First-principles data

ordered W0.6Mo0.4F3 in #166 was studied in r²SCAN+U, where its formation energy equals -2.58 eV per atom.

RbLaHf2O6 in P4/nbm was studied in r2SCAN, where its formation energy equals -3.53 eV per atom.

La2Mn2Si2C in C2/m was studied in PBE, where its formation energy equals -0.51 eV per atom.

Within PBE, PbSeO3 in R3m is found to have a formation energy of -1.00 eV per atom. Measurements on PbSeO3 (monoclinic, P21/m) find a formation enthalpy of -537.6 kJ/mol (298 K).

Ag4Cr5S10 in C2/m was studied in r²SCAN+rVV10, where its formation energy equals -0.71 eV per atom.

Within r2SCAN, BaVO3 in Pm-3m is found to have a formation energy of -2.96 eV per atom.

Within PBE, Heusler Ru2TiSn is found to have a formation energy of -0.55 eV per atom.

Within r2SCAN, Ho5In3 in Pbam (no spin) is found to have a formation energy of -0.49 eV per atom.

CuSi2P3 in Imm2 was studied in r2SCAN, where its formation energy equals -0.27 eV per atom.

sulvanite copper tantalum sulfide was studied in HSE06, where its formation energy equals -0.76 eV per atom.

Within r²SCAN+U, vanadium pentoxide in #80 is found to have a formation energy of -2.22 eV per atom. In the lab, V2O5 (Pmmn) shows a formation enthalpy of -373 kcal/mol (298 K).

Within r2SCAN, LaHf2Zn9 in #166 is found to have a formation energy of -0.31 eV per atom.

Mg2PtSe4 in #74 (no spin) was studied in r2SCAN, where its formation energy equals -0.89 eV per atom.

RbLiO in #129 was studied in r2SCAN, where its formation energy equals -1.50 eV per atom.

cadmium fluoride in #62 was studied in HSE06, where its formation energy equals -2.27 eV per atom. As measured, CdF2 (Fm-3m) has a formation enthalpy of -700 kJ/mol (298 K, thermochemical tables).

Within r²SCAN+rVV10, IrSbAs in #14 is found to have a formation energy of -0.52 eV per atom.

Within r2SCAN, Cs3OH(OH)2·2H2O in #38 is found to have a formation energy of -1.06 eV per atom.

rubidium nickel tribromide in #194 was studied in r²SCAN+rVV10, where its formation energy equals -1.23 eV per atom.

Th4SnI4 in #72 was studied in r²SCAN+rVV10, where its formation energy equals -0.81 eV per atom.

Within PBE, manganese(II) nitride in #139 (no spin) is found to have a formation energy of 0.01 eV per atom. In experiments on Mn3N2 (I4/mmm), the formation enthalpy is -194 kJ/mol (give or take 0.016, for the composition Mn₃N₁.₉₅, by oxide melt solution calorimetry).

Within r2SCAN, Pd4Pt8Te5 in #139 is found to have a formation energy of -0.11 eV per atom.

Sc2ThS4 in #10 was studied in r2SCAN, where its formation energy equals -2.18 eV per atom.

Re3Ni4Ir in #187 was studied in r2SCAN, where its formation energy equals 0.02 eV per atom.

Within r2SCAN, Fe3NiAs4 in #6 is found to have a formation energy of -0.13 eV per atom.